Calculated properties

compound  symmetry  system  functional  remark  result  observed
Y6PS5  C2/m  -  r2SCAN meta-GGA  metallic, and in good metals electrons carry most of the heat  Pugh's ductility index (B/G) 1.79; longitudinal speed of sound 5.95 km s⁻¹; transverse wave speed cT 3.37 km s⁻¹; mean acoustic wave velocity 3.75 km s⁻¹; Debye temperature 401 K; κph,min 0.91 W m-1 K-1  -
Rb2AgTaS4  Fddd  -  r2SCAN+rVV10  -  energy separation ΔE to the next valence band 0.00 eV  -
Ag₅Te₆  No. 12  -  r2SCAN+rVV10  -  color coordinate L* 91; colour parameter a* -7; CIELAB b* (+ yellow, − blue) 27; chroma (C*ab) 28  -
scandium sesquisulfide  No. 164  -  r2SCAN+rVV10  -  average net Bader charge per Sc atom 1.85 e; average net Bader charge per S atom -1.23 e  -
Sc₃ZnAl₃Si₂  No. 189  -  r2SCAN meta-GGA  -  plasma frequency 3.38 eV; RMS Fermi velocity 3.74 ×10⁵ m/s; resistivity–mean free path product (ρλ) 17.4 ×10⁻¹⁶ Ω m²; min. plasma freq. 2.80 eV; max. plasma freq. 3.64 eV; electrical resistivity times electron mean free path (ρ·λ) for transport along the best axis 15.4 ×10⁻¹⁶ Ω m²  -
Bi₂NiRuO₈  No. 65  -  r2SCAN+U  -  calculated smallest direct gap 0.28 eV; calculated band-gap energy (incl. SOC) 0.28 eV  -
Li₄CrW₃O₁₂  No. 1  -  r2SCAN+U  -  cell volume per atom 10.1 Å³ per atom  -
NiFeSnO₄  No. 74  -  r2SCAN+U  -  electron DOS mass mde 0.32 mₑ; electron effective density of states (Nc) at 300 K 4.6e+18 cm⁻³; energy separation to the next conduction band of the same spin 1.48 eV; hole effective mass mp* 12 mₑ; DOS effective mass m*_DOS (holes) 13 mₑ; effective density of states in the valence band at 300 K 1.1e+21 cm⁻³  -
KPdHfF₇  No. 52  -  HSE06 hybrid DFT  -  calculated smallest direct gap 4.09 eV  -
MnAsO4·H2O  C2/c  -  r2SCAN+U  -  electron DOS mass mde 5.3 mₑ; electron effective density of states (Nc) at 300 K 3.1e+20 cm⁻³; energy separation to the next conduction band of the same spin 0.00 eV; hole effective mass mp* 9.3 mₑ; DOS effective mass m*_DOS (holes) 10 mₑ; effective density of states in the valence band at 300 K 8.2e+20 cm⁻³  -
FeNbSe₂  No. 14  -  r2SCAN+rVV10  -  orbital-resolved DOS at EF for Fe 3d (eV⁻¹ per Fe atom) 0.16; orbital-resolved DOS at EF for Nb 4d (eV⁻¹ per Nb atom) 0.47; orbital-resolved DOS at EF for Se 4p (eV⁻¹ per Se atom) 0.058  -
KIBr  No. 12  -  r2SCAN+rVV10  -  electron DOS mass mde 2.9 mₑ; electron effective density of states (Nc) at 300 K 1.3e+20 cm⁻³; splitting between the lowest and second-lowest conduction bands 2.44 eV; hole effective mass mp* 2.1 mₑ; DOS effective mass m*_DOS (holes) 6.2 mₑ; effective density of states in the valence band at 300 K 3.9e+20 cm⁻³  -
Na₂Tl  No. 20  -  r2SCAN meta-GGA  -  Tl 6s PDOS per atom integrated over occupied states 1.6; occupied Tl 6s band centre relative to EF -6.23 eV; Tl 6p PDOS per atom integrated over occupied states 2.4; occupied Tl 6p band centre relative to EF -1.43 eV  -
elpasolite K₂NaCrF₆  -  -  r2SCAN+U  -  Cr atomic magnetic moment μ(Cr) 2.40 μB  -
Pd₅SnAs  No. 123  -  r2SCAN meta-GGA  -  DOS at EF with SOC 0.49 per eV per atom  -
LaRu₂Ga₂  No. 139  recoil-free γ-ray resonance absorption by ruthenium-99  r2SCAN meta-GGA  -  Ru Mössbauer isomer shift with respect to ruthenium metal 0.05 mm/s; Mössbauer quadrupole coupling of ruthenium 0.71 mm/s; Vzz(Ru) 9.17 ×10²¹ V/m²; EFG asymmetry parameter η at the Ru site 0.00  -
CaMg₅Cl₁₂  No. 12  -  r2SCAN+rVV10  -  Vzz(Ca) 1.05 ×10²¹ V/m²; EFG asymmetry parameter η at the Ca site 0.01; absolute value of the nuclear quadrupole coupling constant of calcium 1.03 MHz; Ca NQR frequency ν_NQR (highest line) 0.221 MHz  -
(NH₄)₂ZnF₄  No. 14  -  r2SCAN+SOC  -  Eg (r2SCAN+SOC) 4.98 eV  -
lanthanum nitride  No. 59  -  r2SCAN meta-GGA  -  incompressibility 121 GPa  LaN (rocksalt (B1), Fm-3m): bulk modulus = 135 GPa (powder, 300 K, high-pressure XRD)
Fe(SeO₄)F  No. 2  -  r2SCAN+U  -  average net Bader charge per Fe atom 2.10 e; average net Bader charge per Se atom 3.04 e; average net Bader charge per O atom -1.10 e; average net Bader charge per F atom -0.73 e  -
Sc2RuGeSi  C2/m  -  r2SCAN meta-GGA  -  average QTAIM atomic volume of Sc 11.6 Å^3; average QTAIM atomic volume of Ru 22.0 Å^3; average QTAIM atomic volume of Ge 26.7 Å^3; average QTAIM atomic volume of Si 15.5 Å^3  -
ZrRh₄Sn₆  No. 121  -  r2SCAN meta-GGA  -  absorptive part of the interband relative permittivity at 3 eV 17; absorptive part of the interband relative permittivity at 5 eV 10  -
CaNiGeN  No. 129  -  r2SCAN meta-GGA  -  Ni 3d PDOS per atom integrated over occupied states 8.9; occupied Ni 3d band centre relative to EF -2.17 eV; Ge 4s PDOS per atom integrated over occupied states 1.4; occupied Ge 4s band centre relative to EF -9.31 eV; Ge 4p PDOS per atom integrated over occupied states 2.6; occupied Ge 4p band centre relative to EF -3.88 eV  -
Ca2PaN3  Immm  -  r2SCAN meta-GGA  -  electron band mass 0.89 mₑ  -